PET-OMat-S+D3(BJ) (machine-learned potential) gives RhK2CsO2 (No. 139) (+2% isotropic strain within the (001) plane) a strain energy of 3.083 meV atom⁻¹ and an average in-plane stress (σxx + σyy)/2 (tensile > 0) of 1.038 GPa. optB86b-vdW predicts that InPdAu2 (No. 139) has a density of states N(E) averaged over approximately EF ± 0.2 eV of 0.358 states/eV per atom and a Fermi velocity averaged over the Fermi surface of 10.06 10⁵ m/s. r²SCAN predicts that Ru3TiBa4O12 (No. 166) (7.5 GPa) has a net magnetic moment μ of 0.20 μB/atom. r²SCAN gives Y4SiSe3 (No. 139) a density of states N(E) averaged over approximately EF ± 0.2 eV of 0.316 states/eV per atom. PET-MAD-S 1.6 (machine-learned potential) predicts that Co2Ti4ScY (No. 6) has an average volume per atom of 17.8 Å^3/atom. HSE12 gives CuGePSe (No. 160) a density of states N(E) averaged over approximately EF ± 0.2 eV of 0.012 states/eV per atom. SevenNet-0 (machine-learned potential) predicts that CsLaOTe (R3m) has a bulk modulus of 32 GPa. PBEsol predicts that Gd4BiSbS4 (P4/mmm) has an average volume per atom of 26.4 Å^3/atom. PBEsol+SOC gives Fe7InN2 (Fm-3m) a net magnetic moment μ of 1.28 μB/atom. v2-sregTM gives Sn3Pd2Ni6Sb (No. 25) a density of states N(E) averaged over approximately EF ± 0.4 eV of 0.644 states/eV per atom. r²SCAN predicts that Mn2CaSb2 (No. 164) (+3% (0001) biaxial strain, out-of-plane dimension fixed) (remark: not the ground state) has a density of states N(E) averaged over approximately EF ± 0.2 eV of 0.512 states/eV per atom, a spin polarization ratio near the Fermi energy of -10.19 % and a largest atomic spin magnetic moment of 4.118 μB. In the lab, unstrained Mn2CaSb2 (P-3m1) shows an ordered moment of 3.4 μB (for Mn, neutron diffraction). HSE03 predicts that InB5P3Sb3 (No. 156) has a computed energy gap of 0.00 eV.